Computed values

Q: What does LDA give for potassium aluminum molybdate (space group #164) (remark: doubtful)?
A: The conduction-band effective mass is 3.51 m₀.

Task: estimate the PET-MAD-S 1.6 (machine-learned potential) result for CsTlIBr (space group #123).
Answer: incompressibility 13 GPa

Task: estimate the PBE result for ordered Ga0.5Al0.5P (space group #156) (uniaxial [11-20] strain of -0.75%).
Answer: lowest zone-center optical phonon frequency (negative if imaginary) 69.20 cm⁻¹, mean high-frequency relative permittivity 9.242 and isotropically averaged refractive index n(λ → ∞) 3.040

Q: What does r2SCAN give for ordered Mg1.5Zn1.5Al2N4 (space group #5) (uniaxial [010] strain of -1.5%) (remark: doubtful)?
A: The directionally averaged hole effective mass (harmonic mean) is 1.156 m₀.

Task: estimate the LDA (VWN) result for Ti5C2N3 (space group #166).
Answer: mean density of states in a window of roughly ±0.2 eV centred on E_F 0.320 states/eV per atom

Task: estimate the rev-vdW-DF2 result for PdCo7 (space group Fmmm) (remark: doubtful: it includes the strain energy of another functional's geometry).
Answer: heat of formation 0.06 eV atom⁻¹

Q: What does PBE give for a two-dimensional (2D) nanosheet of MnP2GeTe6?
A: The mean density of states in a window of roughly ±0.2 eV centred on E_F is 0.535 states/eV per atom, the spin polarization near E_F is -26.77 % and the largest local spin magnetic moment μ_spin is 1.375 μB.

Q: What does PBE give for niobium dioxide (space group #12) (+2.25% biaxial strain parallel to (001), zero out-of-plane strain)?
A: The avg. NN distance r_NN is 1.966 Å, the minimum first-shell coordination distance d_min of Nb is 1.789 Å and the first-shell Nb bond distance (max.) is 2.591 Å.

Q: What does PBE give for ScTiCu2 (space group #6) (in the unit cell of ScZrCu2)?
A: The mean density of states in a window of roughly ±0.2 eV centred on E_F is 1.008 states/eV per atom and the Fermi velocity averaged over the Fermi surface is 1.737 10⁵ m/s.

Q: What does PBE give for Mg14SiBi (space group #38) ((001) in-plane biaxial strain of +1.5%)?
A: The a-axis lattice constant is 10.37 Å, the lattice parameter b is 6.585 Å, the unit cell dimension c is 10.85 Å, the ρ_calc is 2.586 g/cm3, the avg. NN distance r_NN is 3.111 Å and the minimum first-shell coordination distance d_min of Mg is 3.051 Å.

Task: estimate the MACE-MPA-0 (machine-learned potential) result for AuAg2In (space group Fm-3m) (remark: without LO-TO splitting).
Answer: highest Γ-point phonon frequency 131 cm⁻¹

Q: What does PBEsol give for ordered PbZr0.5Ti0.5O3 (space group #87) ((001) in-plane biaxial strain of -1.5%)?
A: The ε_⊥ (normal to the (001) plane) is 1.237 %.

Task: estimate the r2SCAN+D3(BJ) result for InGaAlP3 (space group #8) ((100) in-plane biaxial strain of -1.6%).
Answer: calculated direct band gap 1.792 eV

Q: What does rSCAN give for hexagonal rubidium antimonide ((0001) in-plane biaxial strain of -1.2%)?
A: The calculated direct band gap is 0.583 eV.
In experiments on unstrained Rb3Sb (β, Fm-3m), the band gap is 1.0 eV.

Task: estimate the PBE result for ordered HgTe0.5S0.5 (space group #74).
Answer: ρ_calc 5.151 g/cm3, avg. NN distance r_NN 2.515 Å, a-axis lattice constant 7.251 Å, lattice parameter b 7.370 Å, unit cell dimension c 13.53 Å and average distance from the Hg site to its first coordination shell 3.929 Å

Q: What does LDA give for NbSbBr (space group P-6m2)?
A: The mean density of states in a window of roughly ±0.2 eV centred on E_F is 0.690 states/eV per atom.

Q: What does PBE give for β-titanium?
A: The ρ_calc is 4.605 g/cm3, the avg. NN distance r_NN is 2.820 Å, the a-axis lattice constant is 3.256 Å and the average distance from the Ti site to its 8 nearest neighbors is 2.820 Å.
Experiment gives it a density of 4.35 g/cm³ (β, high-temperature phase, first solid formed on freezing) and a = 3.33 Å (β, bcc, phase stable above 900 C).

Task: estimate the PBE result for ordered PtNiGe0.5Si1.5 (space group #6) ((001) in-plane biaxial strain of +1.6%).
Answer: mean density of states in a window of roughly ±0.2 eV centred on E_F 0.295 states/eV per atom

Task: estimate the rigid-ion Morse (force field) result for Ba4TiSn3O12 (space group Im-3m).
Answer: cell volume per atom 13.7 Å^3/atom

Task: estimate the AM05 result for IrIn (space group Pm-3m) (+1% biaxial strain in the (001) plane).
Answer: cell volume per atom 16.5 Å^3/atom

Task: estimate the PBEsol result for m-hafnium oxide (uniaxial [001] strain of -1%).
Answer: a-axis lattice constant 5.076 Å, lattice parameter b 5.175 Å, unit cell dimension c 5.193 Å, ρ_calc 10.39 g/cm3, avg. NN distance r_NN 2.068 Å and minimum first-shell coordination distance d_min of Hf 2.038 Å
Measurements on HfO2 (P21/c) find a = 5.116, b = 5.172, c = 5.295 Å (on the paper's own axes). Measurements on unstrained HfO2 (monoclinic, baddeleyite type, P21/c) find a density of 10.108 g/cm³ (298 K, X-ray density).

Task: estimate the PBEsol result for Ni4CuSn5 (space group #83).
Answer: cell volume per atom 16.3 Å^3/atom

Q: What does PBEsol give for Sc3In2AlN6 (space group #156)?
A: The cell volume per atom is 11.2 Å^3/atom.

Task: estimate the HSE06 result for Pb4As2S5Te2 (space group R-3m).
Answer: calculated bandgap energy 0.58 eV